First-principles data

rhombohedral Nb₅C₄N [R-3m], at 2.5 gigapascals by r2SCAN+SOC => calculated band gap Eg 0.00 eV
tetragonal Fe₅Co₂Ni [I4/mmm], (001) plane strained biaxially by -2% by EAM (force field) => total energy per atom referenced to zero strain 3.582 meV/atom, mean in-plane stress σ∥ (positive = tensile) -2.414 GPa
trigonal HgCd₂S₂Te [P3m1] by Stillinger-Weber (force field) (remark: without LO-TO splitting) => ω_max(Γ) 361 1/cm
hexagonal MnGa₂Al₆ [P-62m], P-62m chemical order, 67% hetero-pairs by SOGGA (remark: not the ground state; doubtful) => mean atomic volume 14.9 Å3/atom
tetragonal Pd₅Co₂Sn [I4/mmm] by DFT (PBEsol) => net spin moment 0.57 Bohr magnetons per atom
cubic silane (SiH₄) [I-43m] by PET-OMat-S+D3(BJ) (machine-learned potential) => bulk modulus 8 GPa [lab value: SiH4 (phase not stated): bulk modulus 7.8 GPa]
hexagonal K₄Na₂AsBi [P-6m2] by sX-LDA => calculated band gap Eg 0.15 eV
tetragonal MgY₂ [I4/mmm], (100) plane strained biaxially by +2.25% by DFT (PBEsol) => calculated band gap Eg 0.00 eV
monoclinic WHfTe₄ [Cm], with the lattice vectors of WVTe₄ by DFT-LDA => DOS near EF (about ±0.2 eV) 0.583 states/eV per atom
ScBN2 [R3m] by DFT (PBEsol) => electron effective mass 1.27 m0
rhombohedral Zr₂IrCo [R-3m], +1.5% [110]/[001] shear strain by BEEF-vdW => net spin moment 0.00 Bohr magnetons per atom
rhombohedral Ba₂LaRuO₆ [R-3], uniaxial [0001] strain of +1% by PBEsol+DMFT => largest long-lived d-shell local moment in the paramagnetic state 2.396 μ_B, max. instantaneous d moment 2.707 μ_B
monoclinic CdAsP [C2], at 0.5 gigapascals by DFT (PBEsol) => mean atomic volume 20.4 Å3/atom
orthorhombic Ca₂SrCuO₄ [Cmmm] by DFT (PBEsol) => reflectivity at 589 nm 10.72 %, real part of the complex refractive index at 589 nm 1.967, optical constant k at λ = 589 nm 0.093, real part of the complex refractive index at 193 nm 2.026, optical constant k at λ = 193 nm 1.043
C18H10Cl2O2S2 [P-1] by DD-PBE0 => calculated lowest direct bandgap 2.940 eV [lab value: optical gap 2.08 eV (295 K, optical spectroscopy)]
tetragonal Y₂CoPt [P4/mmm] by rSCAN => net spin moment 0.18 Bohr magnetons per atom
tetragonal ordered Mg₀.₂₅Cd₀.₆₂₅Zn₀.₁₂₅O [P4mm] by TM (remark: doubtful: it includes the strain energy of another functional's geometry) => formation energy -1.17 eV/atom
Ti2SbBi [R-3m] by PET-OMat-S (machine-learned potential) => bulk modulus 75 GPa
tetragonal YCrGa₅ [P4/mmm], alternating spin-up and spin-down (110) planes by DFT (PBEsol) => calculated band gap Eg 0.00 eV
monoclinic PdPt₄ [C2/m], under uniaxial strain of +1% in the [010] direction, other dimensions fixed by SevenNet-l3i5 (machine-learned potential) => total energy per atom referenced to zero strain 1.521 meV/atom, tension-positive uniaxial stress 3.048 GPa
cubic CrCo₃S₄ [P-43m], (001) plane strained biaxially by -1% by optB88-vdW => total energy per atom referenced to zero strain 1.552 meV/atom, mean in-plane stress σ∥ (positive = tensile) -1.425 GPa
trigonal Zr₂TiS₄Se₂ [P3m1], uniaxial [11-20] strain of +2% by rev-vdW-DF2 => total energy per atom referenced to zero strain 2.874 meV/atom, tension-positive uniaxial stress 2.184 GPa
orthorhombic ZnNi₅ [Cmmm], uniaxial [100] strain of +1.5% by PET-OMat-S (machine-learned potential) => mean atomic volume 11.2 Å3/atom
tetragonal Pt₅Ni₄Co [P4/mmm] by DFT (PBEsol) => DOS near EF (about ±0.2 eV) 1.433 states/eV per atom, spin polarisation in the vicinity of the Fermi level -42.54 %, largest local magnetic moment (spin contribution) 1.867 μ_B, magnetocrystalline anisotropy energy (positive for an easy axis) 0.600 meV/atom, magneto-crystalline anisotropy energy (MAE) per volume (positive values favour an easy axis) 7.483 MJ/m³, local orbital moment on the most magnetic species 0.070 μ_B
cubic ordered Zr₀.₅Ti₀.₅Co [Fm-3m], (111) plane strained biaxially by -2.4% by N12 => net spin moment 0.00 Bohr magnetons per atom
tetragonal Ta₂MnIn [P4/mmm] by PET-OMat-S (machine-learned potential) => mean atomic volume 17.3 Å3/atom
Mn2CrS6 [C2/m] by rev-vdW-DF2 => density 3.873 g/cm3, nearest-neighbor distance averaged over all atoms 2.323 Å, lattice parameter a 11.99 Å, cell length b 3.332 Å, unit cell dimension c 7.815 Å, angle between the a and c axes of the conventional cell 103.4 deg
orthorhombic YCo₂B₂ [Fddd] by v2-sregTM => DOS near EF (about ±0.2 eV) 0.463 states/eV per atom
tetragonal TiNbAu₈Ag₂ [P4/mmm] by PET-OMat-S (machine-learned potential) => mean atomic volume 17.8 Å3/atom
tetragonal BeCdSi₂As₄ [I-4] by DFT (PBEsol) (remark: doubtful) => electron effective mass 0.24 m0
tetragonal TiMo₈ [I4/mmm] by AM05 => DOS near EF (about ±0.2 eV) 0.532 states/eV per atom
tetragonal Ba₃LaZn₄ [P4/mmm] by HSE06 hybrid DFT => calculated band gap Eg 0.00 eV